According to PBE+D3, orthorhombic YF3 has a volume of 12.3 Å³/atom. In the lab, it shows a volume of 11.95 Å³/atom (diffraction).
At the r²SCAN level, hexagonal close-packed Ru shows a cohesive energy of 6.29 eV per atom. In the lab, it shows a cohesive energy of 650.6 kJ/mol (sublimation enthalpy to atoms).
According to GGA-PBEsol, Cd4As2I3 (Pa-3) has an energy of formation of -0.32 eV/atom.
According to r2SCAN+rVV10, rutile NiF2 (P42/mnm) has a longitudinal speed of sound of 5.95 km/s, a transverse speed of sound of 2.61 km/s and a Debye temperature of 375 K. When it is measured, the longitudinal speed of sound is 6.147 km/s (rutile, 300 K, isotropic Hill average from single-crystal elastic constants, ultrasonic pulse), the transverse speed of sound is 3.088 km/s (rutile, 300 K, isotropic Hill average from single-crystal elastic constants, ultrasonic pulse) and the Debye temperature is 459 K (single crystal, from elastic constants).
According to r2SCAN-L, CaZn2P2 (No. 164) has a volume of 18.9 Å³/atom. When CaZn2P2 (P-3m1) is measured, the volume is 19.31 Å³/atom (diffraction).
At the vdW-DF-cx level, ScCl3 (No. 148) shows a volume of 26.1 Å³/atom. In the lab, it shows a volume of 26.11 Å³/atom (293 K, diffraction).
At the rVV10 level, MnNi (No. 123) (remark: in its own antiferromagnetic order) shows a net moment of 0.00 μB/atom.
At the BEEF-vdW level, tetragonal TlInTe2 shows an energy of formation of -0.39 eV/atom.
According to HSE, RuIn3 (No. 136) has a lattice constant a of 7.008 Å and a lattice constant c of 7.269 Å. When it is measured, a = 7.003, c = 7.247 Å (diffraction).
At the GGA-PBEsol level, Ba2YGaTe5 (Cmc21) shows a volume of 34.1 Å³/atom. In experiments on it, the volume is 34.73 Å³/atom (153 K, diffraction).
According to r²SCAN, NdPO4 (No. 14) has a volume of 12.3 Å³/atom. Measurements on it find a volume of 12.14 Å³/atom (diffraction).
According to rev-vdW-DF2, paramelaconite (Cu4O3) has an energy of formation of -0.59 eV/atom.
According to r2SCAN, harmonic, V2AlC MAX phase (No. 194) (remark: without LO-TO splitting) has a top optical phonon of 699 cm-1.
According to rVV10, rock-salt RbH (Fm-3m) has an energy of formation of -0.25 eV/atom. As measured, RbH (Fm-3m) has a formation enthalpy of -52.3 kJ/mol (single crystal, 298 K).
According to r2SCANh, C14 ScFe2 (No. 194) has a volume of 15.2 Å³/atom. Experimentally, ScFe2 (Fd-3m) has a volume of 14.53 Å³/atom (diffraction).
At the r2SCAN+D3 level, Ag2MoO4 (No. 227) (remark: D3 may have made this false) shows an energy of formation of -1.31 eV/atom. Experimentally, Ag2MoO4 (Fd-3m) has a formation enthalpy of -200.5 kcal/mol (298 K).